ordered Cd0.8Zn0.2S (I-4m2) by DFT (LDA) → atomic volume 23 Å³/atom
Ba9TeSe2 (C2/m) by PET-OMAD-S (machine-learned potential) → atomic volume 52 Å³/atom
AgYLaNa (P4mm) by DFT-PBEsol → atomic volume 29 Å³/atom
Ba3V2O8 (R-3m), -1% biaxial strain in the (0001) plane by DFT-HSE06 → atomic volume 16 Å³/atom [experimental value: unstrained Ba3V2O8 (R-3m): volume = 15.88 Å³/atom (diffraction)]
SnAuPd4 (C2/m) by DFT-HSE06 → theoretical VBM–CBM gap 0.0 eV
BiTeF (P3m1) by PBEsol+D3(BJ) (remark: doubtful: it relaxed to a cell whose proportions differ from the given one's by over 8%) → atomic volume 22 Å³/atom
Al2SiTe (I-42d) by AM05 → mh* (harmonic average over directions) 0.246 mₑ
ZrGeO4 (I41/amd) by rigid-ion Morse (force field) → elastic stiffness constant C44 46.77 GPa, VRH Poisson's ratio 0.358, longitudinal wave speed cL in a polycrystal 7.879 km s⁻¹, transverse acoustic velocity vT in polycrystalline form 3.707 km s⁻¹, θD from elastic constants 545.4 K
CuNi (R-3m) by DFT-r2SCAN → atomic volume 11 Å³/atom
BeKAs (P-6m2), on the lattice of KBeP by HSEsol → theoretical VBM–CBM gap 1.4 eV
Mn2Sr2OSe2F2 (I4/mmm), at 12 GPa by DFT-PBEsol (remark: without LO-TO splitting) → top zone-centre optical mode 544 1/cm
ordered Rb0.5Cs0.5ZnAs (P-3m1) by DFT-PBEsol → lowest ω_opt(Γ) (< 0 if imaginary) 43.12 1/cm
ordered BeCdS0.5Te1.5 (Pmm2), on the lattice of Be2Hg2STe3 by DFT-PBEsol → theoretical VBM–CBM gap 1.1 eV
Zn4Cd3S7 (R3m) by AK13 → mh* (harmonic average over directions) 0.813 mₑ
CoIrTiGe (I-4m2), +2% uniaxial strain along [001], other dimensions held by PET-OMat-S (machine-learned potential) (remark: without LO-TO splitting) → top zone-centre optical mode 270 1/cm
ordered Mg0.5Cd0.5O (R3m) by DFT-HSE06 (remark: doubtful: it includes the strain energy of another functional's geometry) → E_form -1.8 eV/atom
AuKS2 (Pmmm) by DFT-PBEsol (remark: doubtful) → average electronic part of the relative permittivity 6.313, orientation-averaged phonon thermal conductivity at 300 K 2.367 W/(m·K), average lattice thermal conductivity of the isotopically pure crystal at 300 K 2.389 W/(m·K), orientationally averaged refractive index in the long-wavelength limit 2.513
Ga2B2AsSb3 (R3m) by DFT-r2SCAN (remark: without LO-TO splitting) → top zone-centre optical mode 599 1/cm
MgNaAsO4 (I-4), at 20 GPa by DFT-HSE06 → a 5.129 angstrom, c 6.037 angstrom, density ρ 3.893 g/cm³, mean nearest-neighbour distance 1.760 angstrom
AlGa2AuSc3Ge2 (Amm2) by DFT-HSE06 → atomic volume 18 Å³/atom
CuTaSi2 (P4/nmm) by PET-OMat-S (machine-learned potential) → elastic stiffness constant C44 101.0 GPa, VRH Poisson's ratio 0.300, longitudinal wave speed cL in a polycrystal 5.446 km s⁻¹, transverse acoustic velocity vT in polycrystalline form 2.909 km s⁻¹, θD from elastic constants 398.9 K
ordered Si0.5Ge0.5 (R-3m), -0.75% biaxial strain in the (0001) plane by DFT-HSE06 → theoretical minimum direct band gap 1.334 eV
SiSe2O6 (P21/c) by DFT-PBEsol → theoretical VBM–CBM gap 4.3 eV
In3Al3NP5 (P3m1), at 4.5 GPa by GFN1-xTB (tight binding) → atomic volume 21 Å³/atom
CuNb2Si2 (Immm) by MACE-MPA-0 (machine-learned potential) → atomic volume 14 Å³/atom
Sr6AsN (C2/m) by DFT-r2SCAN → atomic volume 40 Å³/atom
Al3BP4 (P-4m2), on the lattice of Ga3BP4 by r²SCAN0 → theoretical minimum direct band gap 2.498 eV
NaLiSe (R-3m) by DFT (LDA) → atomic volume 19 Å³/atom
ordered In0.5Al0.5P (P-4m2) by DFT-r2SCAN → lowest ω_opt(Γ) (< 0 if imaginary) 63.81 1/cm, average electronic part of the relative permittivity 8.343, orientationally averaged refractive index in the long-wavelength limit 2.888 [experimental value: In0.5Al0.5P (alloy, F-43m): refractive index = 2.9251 (film, at 1735.21 nm, spectroscopic ellipsometry at 1.735 µm)]
TaWSi2C4 (P3m1) by BLYP → E_form 0.0 eV/atom
CuV (Pmma), on the lattice of VPt by vdW-DF3-opt2 → average DOS within approximately ±0.2 eV of the Fermi level 1.072 states/eV per atom, mean Fermi speed 2.694 10⁵ m/s
InCuAuHf (F-43m) by DFT-r2SCAN → density ρ 12.99 g/cm³, mean nearest-neighbour distance 2.844 angstrom, a 6.567 angstrom, mean distance between the gold site and the 8 closest atoms 2.844 angstrom